Computed values

## LiInTe2 [P-3m1]
DFT (LDA) results
average volume per atom: 25.2 A^3/atom

## Ga5AlP3As3 [P3m1]
DFT-PBEsol results
conduction-band effective mass: 0.09 m₀

## ZrTa5 [Cmmm]
DFT (r2SCAN) results
remark: doubtful
electron-phonon coupling constant λ: 1.616
electron mean free path at 300 K: 1.425 nm

## Pb2SnS2Te [P-3m1]
hybrid DFT (HSE06) results
computed smallest valence-to-conduction band gap at the same k-point: 0.598 eV

## L12 TiAl3, +1% strain applied along the [110] axis
DFT (LDA) results
min. optical phonon freq. at Γ (imag. as negative): 261.4 cm⁻¹

## NaKTa2S4 [P-3m1]
DFT (r2SCAN) results
conduction-band effective mass: 0.68 m₀

## Ca2La2Ir [P4/mmm]
DFT-PBEsol results
intrinsic resistivity at 300 K: 50.2 μΩ·cm

## NaScS2 [R3m]
MS2 results
computed band gap: 2.17 eV

## Ta5Mo [Cmmm]
r2SCAN+SOC results
computed band gap: 0.00 eV

## LiHf2N3 [P-3m1]
DFT-PBEsol results
long-wavelength index of refraction (isotropic average): 2.868
double refraction (n_e − n_o): -0.667

## PbMgSe2 [R3m]
rVV10 results
remark: without LO-TO splitting
highest optical phonon frequency at Γ: 266 cm⁻¹

## NiRh2Zn3 [P4/mmm], using the NiAu2Zn3 cell parameters
hybrid DFT (HSE06) results
computed band gap: 0.00 eV

## In2Ga2TeSe5 [Cm]
PET-OMat-S+D3(BJ) (machine-learned potential) results
bulk modulus B_0: 31 GPa

## Bi3SbO2S4 [Cm]
DFT (r2SCAN) results
conduction-band effective mass: 0.43 m₀

## CdHgZn4Te6 [P3m1]
DFT (LDA) results
remark: doubtful: it includes the strain energy of another functional's geometry
formation energy: -0.30 eV atom⁻¹

## Al2B2N2SbAs [Cm]
DFT (r2SCAN) results
mean density of states in a window of roughly ±0.2 eV centred on E_F: 0.029 states/eV per atom

## In2SeBr4 [I4/mmm]
hybrid DFT (HSE06) results
average volume per atom: 36.3 A^3/atom

## YInGaAlN4 [Pm]
DFT-PBEsol results
computed band gap: 1.15 eV

## MgGa2Te4 [I-4]
WC results
computed band gap: 1.34 eV

## RbKO2 [C2/c], +2.25% uniaxial strain along [001]
hybrid DFT (HSE06) results
maximum first-shell bond length around potassium: 2.887 Å
mean lateral strain ε_lat: -0.697 %

## Ta3Ge2Si4 [C222]
LAK results
remark: doubtful: it includes the strain energy of another functional's geometry
formation energy: -0.25 eV atom⁻¹

## Cu2Ga2Sn [P-3m1]
PET-OMat-S (machine-learned potential) results
min. optical phonon freq. at Γ (imag. as negative): 61.86 cm⁻¹

## Zn3HgW2O8 [P1]
DFT (r2SCAN) results
average distance between Hg and its 4 nearest neighbours: 2.631 Å

## Mn2CoSn [F-43m], under biaxial strain of +2% in the (111) plane
AM05 results
remark: doubtful: the run may have ended in a false, metastable or unconverged electronic or spin state
magnetic moment: 2.01 μB per atom
expt.: unstrained Mn2CoSn (F-43m): saturation moment per atom = 0.745 μB (polycrystal, 5 K, SQUID)